Simulation summary

Formula & Symmetry & Theory & Result & expt. \\
\hline
ISbSr$_2$ & #141 & r2SCAN+rVV10 & volume 38.6 Å³/atom & - \\
Na$_2$Pb$_3$ & #213 & r²SCAN & volume 28.7 Å³/atom & - \\
AlRbSb$_2$ & #138 & r2SCAN+rVV10 & calculated band gap 1.11 eV & - \\
MgO$_6$Sb$_2$ & #162 & HSE & calculated least direct gap 4.31 eV & MgO6Sb2 (P42/mnm): optical gap 4.3 eV (powder, optical) \\
BaO$_6$Sb$_2$ & #162 & r2SCAN+rVV10 & density 5.63 g/cm³; cohesive energy 4.90 eV/atom & - \\
Cl$_3$FK$_2$Pt & #38 & r²SCAN & density 3.71 g/cm³; energy above competing phases 19 meV/atom; cohesive energy 3.50 eV/atom & - \\
FNTi & #59 & HSE & energy of formation -2.38 eV/atom & - \\
Cr$_2$Ga$_3$ & #83 & r²SCAN & net moment 0.00 μB/atom & - \\
Co$_2$GeLi & #225 & the RPA on formation and cohesion (on PBEsol's orbitals) & cohesive energy by the RPA 3.63 eV per atom & - \\
B$_4$CuIr$_3$Na$_2$ & #5 & GGA-PBE & energy of formation -0.20 eV/atom & - \\
AlBeMoO$_4$ & #62 & r2SCAN+U & bulk modulus 218 GPa & - \\
BaTe$_4$Tl$_2$ & #125 & r²SCAN & net moment 0.00 μB/atom & - \\